Within DFT-PBEsol, CoAlSi (space group F-43m) is found to have a formation energy of -0.46 eV/atom.

ScPdAg (space group Cmcm, No. 63) was studied in BLYP, where its formation energy equals -0.67 eV/atom.

Ir5CuAl4 (space group P4/mmm) was studied in DFT-HSE06 (remark: doubtful: it includes the strain energy of another functional's geometry), where its formation energy equals -0.93 eV/atom.

Sr₄OSe₃ (space group Pmmm, No. 47) was studied in DFT-r2SCAN, where its formation energy equals -2.36 eV/atom.

Cd₂InN (space group R3̄m, No. 166) was studied in DFT (LDA) (remark: doubtful: it includes the strain energy of another functional's geometry), where its formation energy equals 0.32 eV/atom.

ordered Mg₀.₂₅Cd₀.₅Hg₀.₂₅Te (space group P2/m, No. 10) was studied in DFT-PBEsol, where its formation energy equals -0.33 eV/atom.

Hg₃STe₂ (space group Imm2, No. 44) was studied in PET-MAD-S 1.6 (machine-learned potential), where its formation energy equals -0.20 eV/atom.

Ba5Se4Te (space group Immm) was studied in PET-OMat-S+D3(BJ) (machine-learned potential), where its formation energy equals -2.00 eV/atom.

Within PET-MAD-S 1.6 (machine-learned potential), InAl₃As₃N (space group Pm, No. 6) is found to have a formation energy of -0.47 eV/atom.

Within DFT-HSE06, WMoPt2 (space group Pmmm) (remark: doubtful: it includes the strain energy of another functional's geometry) is found to have a formation energy of -0.24 eV/atom.

Within DFT-r2SCAN, Ag₂CdSiSe₂S₂ (space group Pc, No. 7) is found to have a formation energy of -0.52 eV/atom.

HfNb₃CN₃ (space group Pm3̄m, No. 221) was studied in DFT-HSE06 (remark: doubtful: it includes the strain energy of another functional's geometry), where its formation energy equals -1.21 eV/atom.

YTaO₄ (space group Cmc2₁, No. 36) was studied in DFT-r2SCAN, where its formation energy equals -3.48 eV/atom. When YTaO4 (M' monoclinic, P2/c) is measured, the formation enthalpy is -2067 kJ/mol (powder, 298 K, oxide melt solution calorimetry with literature oxide enthalpies).

Within optB86b-vdW, SrIn₅ (space group P6/mmm, No. 191) is found to have a formation energy of -0.26 eV/atom.

ZrSb2O6F2 (space group P-3m1) was studied in TPSS (remark: doubtful: it includes the strain energy of another functional's geometry), where its formation energy equals -1.90 eV/atom.

Within WC, PbNb₂O₆ (space group C2/m, No. 12) (remark: doubtful: it includes the strain energy of another functional's geometry) is found to have a formation energy of -2.42 eV/atom.

Sr₂HgF₆ (space group Immm, No. 71) was studied in SevenNet-0 (machine-learned potential), where its formation energy equals -3.06 eV/atom.

Within DFT (LDA), Mg₅InSi (space group P4/mmm, No. 123) (remark: doubtful: it includes the strain energy of another functional's geometry) is found to have a formation energy of -0.06 eV/atom.

Cs₂Li₂SnO₄ (space group C2/m, No. 12) was studied in PBEsol+D3(BJ) (remark: doubtful: it includes the strain energy of another functional's geometry), where its formation energy equals -1.79 eV/atom.

Ag2AcLaSe4 (space group P2/m) was studied in DFT-r2SCAN, where its formation energy equals -1.45 eV/atom.

Within DFT (LDA), Ca4IrRhAg2N2 (space group I4/mmm) (remark: doubtful: it includes the strain energy of another functional's geometry) is found to have a formation energy of -0.69 eV/atom.

Within rev-vdW-DF2, Nb₂RuAl₃ (space group P6₃/mmc, No. 194) (remark: doubtful: it includes the strain energy of another functional's geometry) is found to have a formation energy of -0.46 eV/atom.

alpha-FeF₃ was studied in DFT-r2SCAN (remark: not the ground state), where its formation energy equals -2.57 eV/atom. As measured, it has a formation enthalpy of -1042.3 kJ/mol (298 K).

Tl2Ag2SeTe (space group P-6m2) was studied in DFT-r2SCAN, where its formation energy equals -0.27 eV/atom.